Computed values

According to MACE-MPA-0+D3(BJ) (machine-learned potential), CdI2-type HfS2 (uniaxially strained by +3% along [1-100]) has an atomic volume of 22.0 Å^3/atom. According to vdW-DF3-opt1, As4Se3 (R-3m) (under 1.5 GPa pressure) has a minimum optical phonon frequency ω_min at the Γ point (imaginary modes negative) of 44.73 cm-1. According to LDA, InAl2As2Bi (Pm) has a minimum optical phonon frequency ω_min at the Γ point (imaginary modes negative) of 16.51 cm-1. According to MACE-MPA-0 (machine-learned potential), Mo3Pt (P2/m) has an atomic volume of 15.5 Å^3/atom. As measured, Mo3Pt (Pm-3n) has a volume of 15.50 Å³/atom (diffraction).